Computed values

Crystal & Space group & Case & Method & Remark & Result & observed \\
\hline
PbRe$_{2}$O$_{6}$ (lead rhenium oxide) & R-3m, rhombohedral & - & r2SCAN+rVV10 & - & bulk modulus B$_{0}$ 113 GPa & - \\
YB (yttrium boride) & R-3m, rhombohedral & - & linear response in r2SCAN & - & electron-phonon coupling parameter λ$_{el}$-ph 0.64 & - \\
AlHN$_{4}$O$_{2}$Si$_{3}$ & Amm2, orthorhombic & - & HSE06 & - & calculated band gap 5.77 eV & - \\
Li$_{3}$MgHf$_{12}$N$_{16}$ (lithium magnesium hafnium nitride) & Amm2, orthorhombic & - & r2SCAN, for the best-conducting or the mean polarisation & - & energy of the first plasmon for the polarisation of highest conductivity or averaged over polarisations 2.12 eV & - \\
Cr$_{4}$GeO$_{18}$Ti$_{5}$ & P-1, triclinic & - & r2SCAN+U & - & largest site-resolved magnetic moment 2.36 μ_B; min(E$_{non}$-FM) − E$_{FM}$ -13 meV per magnetic atom & - \\
As$_{3}$CNb$_{4}$ & P6$_{3}$/mmc, hexagonal & spin-orbit: if heavy & r2SCAN with the coupling to phonons & - & Sommerfeld coefficient γ (r2SCAN, SOC-corrected where applicable) 5.51 mJ/(mol K²) & - \\
TlHf$_{3}$S$_{6}$ (thallium hafnium sulfide) & P-3m1, trigonal & - & r2SCAN+rVV10 & - & average volume per atom 22.6 Å3/atom & - \\
CuPt$_{3}$O$_{4}$ (copper platinum oxide) & Pmna, orthorhombic & temperature: 300 & Boltzmann equation in r2SCAN+rVV10 & without scattering by spins & r²SCAN+rVV10 κ$_{l}$,avg at T = 300 K 51.4 W m⁻¹ K⁻¹; lattice contribution to the thermal conductivity along the least conducting axis at 300 K, calculated by solving the BTE with the r²SCAN functional 38.08 W m⁻¹ K⁻¹; anisotropy factor κ$_{lat}$(max)/κ$_{lat}$(min) at T = 300 K from the BTE with the r2SCAN meta-GGA 1.63 & - \\
Th3P4-type As$_{4}$Th$_{3}$ & - & temperature: 300, grain: 20 & Boltzmann equation in r2SCAN & - & orientation-averaged phonon thermal conductivity at 300 K from r²SCAN Boltzmann transport calculations 3.26 W m⁻¹ K⁻¹; lattice contribution to the thermal conductivity along the least conducting axis at 300 K, calculated by solving the BTE with the r²SCAN functional 3.26 W m⁻¹ K⁻¹; anisotropy factor κ$_{lat}$(max)/κ$_{lat}$(min) at T = 300 K from the BTE with the r2SCAN meta-GGA 1.00; average phonon linewidth-to-frequency ratio at 300 K from the Boltzmann transport equation with r2SCAN 0.73 %; proportion of κ$_{L}$ due to wave-like phonon tunnelling at 300 K (Boltzmann equation, r2SCAN) 3.94 %; κ$_{l}$,avg at T = 300 K and grain size d = 20 nm from r²SCAN Boltzmann transport calculations 1.39 W m⁻¹ K⁻¹ & thermal conductivity = 5.44 W/(m K) \\
intermetallic TiOs$_{2}$Be & Fm-3m, cubic & - & PBEsol & - & enthalpy of formation -0.21 eV per atom & - \\
GeO$_{5}$Sc$_{2}$ & C2/c, monoclinic & - & r2SCAN & - & average volume per atom 12.7 Å3/atom & volume = 12.69 Å³/atom (diffraction) \\
Al$_{2}$As$_{2}$CaSi$_{2}$ & R-3m, rhombohedral & temperature: 300 & Boltzmann equation in PET-MAD, on a structure that the potential relaxed and DFT didn't & - & relative coherence contribution to the lattice thermal conductivity at 300 K (BTE, machine-learned potential) 1.15 %; fractional four-phonon scattering rate Γ$_{4}$/Γ$_{tot}$ of heat-carrying phonons at 300 K from the Boltzmann transport equation (BTE) using an ML interatomic potential 8.0 %; phonon MFP at 50% of cumulative κ$_{L}$ at 300 K from the Boltzmann transport equation with an MLIP 48.8 nm; a-axis lattice thermal conductivity at 300 K (BTE, machine-learned potential) 20.19 W m⁻¹ K⁻¹; lattice contribution to the thermal conductivity along b at 300 K (Boltzmann transport, ML interatomic potential) 20.19 W m⁻¹ K⁻¹; lattice contribution to the c-axis thermal conductivity at 300 K from Boltzmann transport theory with a machine learning potential (MLP) 12.07 W m⁻¹ K⁻¹ & - \\
ZnGa$_{2}$SnN$_{4}$ (zinc gallium tin nitride) & I-4, tetragonal & - & r2SCAN & - & shear modulus 90 GPa; modulus of elasticity 229 GPa & - \\
MgTaVCoIr2Sb3 & Cm & - & r2SCAN & - & average volume per atom 18.6 Å3/atom & - \\
Mg$_{2}$N$_{5}$TiVW & P6$_{3}$mc, hexagonal & - & r2SCAN & - & average volume per atom 9.5 Å3/atom & - \\
Dy$_{3}$Cu$_{3}$Sb$_{4}$ (dysprosium copper antimonide) & I-43d, cubic & - & r2SCAN & - & bulk modulus B$_{0}$ 84 GPa & - \\
ZrI$_{2}$ (zirconium iodide) & Pmn2$_{1}$, orthorhombic & - & r2SCAN & - & average volume per atom 34.0 Å3/atom & volume = 31.73 Å³/atom (diffraction) \\
LaAgHf$_{2}$N$_{4}$ (lanthanum silver hafnium nitride) & P-3m1, trigonal & - & r2SCAN & - & magnetic moment per atom 0.00 μB per atom & - \\
Ca$_{4}$In$_{2}$N (calcium indium nitride) & I4$_{1}$/amd, tetragonal & - & PBEsol & - & density 3.97 g/cc; DOS(E$_{F}$) 0.33 per eV per atom & Ca4In2N (tetragonal): density = 3.82 g/cm³ (X-ray density from lattice parameters) \\
intermetallic Co$_{7}$Pt$_{6}$ & R-3m, rhombohedral & (20-25) surface & r2SCAN & - & surface formation energy 2.03 J m⁻² & - \\
YSc$_{5}$N$_{6}$ (yttrium scandium nitride) & C2/m, monoclinic & - & r2SCAN & - & average volume per atom 11.9 Å3/atom & - \\
Na2Ca2N & R-3m & - & r2SCAN+rVV10 & - & lowest principal plasma energy 1.22 eV; ratio of the two largest principal plasma energies (smaller/larger) 1; planar-surface α$_{s}$ 35 %; light transmittance τ$_{v}$ of a layer of thickness 10 nm under daylight illumination 70 %; plasmonic FOM (−Re ε/Im ε) at 1064 nm 0.47; optical reflectivity at a wavelength of 1064 nm 85 % & - \\
intermetallic Cu$_{4}$Zn$_{3}$Ga & R-3m, rhombohedral & start: r²SCAN & G0W0 from r2SCAN & - & τ$_{e}$ at 2 eV (G₀W₀) 24.4 fs; λ$_{IMFP}$ of electrons at an energy of 2 eV (G0W0) 24.0 nm; G0W0 hole lifetime at 2 eV 21.0 fs; hot-hole inelastic mean free path λ$_{h}$ at 2 eV from one-shot GW 16.2 nm; λ$_{IMFP}$ of electrons at an energy of 5 eV (G0W0) 5.1 nm & - \\
BaSn7S8 & Cm & temperature: 300 & r2SCAN+rVV10 & - & κ$_{L}$,c(300 K) from DFT (r2SCAN) + phonon BTE 0.78 W m⁻¹ K⁻¹ & - \\
GeN$_{2}$OZn$_{2}$ & I-4m2, tetragonal & - & r2SCAN & - & bulk modulus B$_{0}$ 176 GPa & - \\
SrCo12B6 & R-3m & - & r2SCAN & - & width of the energy window where the principal components of Re ε differ in sign 0.00 eV; C* 3; CIE L* 80; redness (a*) 0.00; b* (yellowness/blueness) 3; lowest principal plasma energy 2.15 eV & - \\
As$_{2}$Ga$_{2}$OSr & Pmn2$_{1}$, orthorhombic & - & r2SCANh & - & calculated smallest direct gap 2.10 eV; calculated E$_{g}$ (with SOC) 2.07 eV; density 5.03 g/cc; energy relative to the most stable decomposition products 71 meV per atom & - \\
K2NiTiO4 & Pca21 & - & r2SCAN+U & the magnetic order is undecided & largest site-resolved magnetic moment 1.65 μ_B; saturation magnetization 0.00 T; min(E$_{non}$-FM) − E$_{FM}$ -1 meV per magnetic atom & - \\
As$_{6}$NaRb$_{6}$YZr$_{2}$ & Ibam, orthorhombic & - & an independent-particle absorption spectrum (r2SCAN, shifted to HSE06's gap) & by direct transitions alone, 0.31 eV above the indirect gap & absorption onset (α = 1 μm⁻¹) 1.76 eV & - \\
Te5S & C2 & temperature: 300 & Boltzmann equation in PET-MAD, on a structure that the potential relaxed and DFT didn't & - & mean LTC at 300 K (phonon Boltzmann equation, machine-learned force field) 0.89 W m⁻¹ K⁻¹; κ$_{L}$ along the highest-κ$_{L}$ direction (BTE, MLIP, 300 K) 1.31 W m⁻¹ K⁻¹; lattice thermal conductivity along the least conductive direction at 300 K (BTE, machine-learned potential) 0.53 W m⁻¹ K⁻¹; lattice thermal conductivity anisotropy ratio κ$_{max}$/κ$_{min}$ at 300 K (BTE, machine-learned potential) 2.47; average isotopically pure lattice thermal conductivity at 300 K (BTE, machine-learning potential) 0.89 W m⁻¹ K⁻¹; average phonon linewidth as a percentage of frequency at 300 K from a BTE calculation with a machine learning potential (MLP) 3.04 % & - \\
Bi$_{2}$S$_{5}$ (bismuth sulfide) & Ama2, orthorhombic & - & HSE06 & - & calculated band gap 1.03 eV & - \\
B$_{2}$CrGaO$_{6}$ & R-3, rhombohedral & - & r2SCAN+U & - & density 4.61 g/cc; energy relative to the most stable decomposition products 0 meV per atom & - \\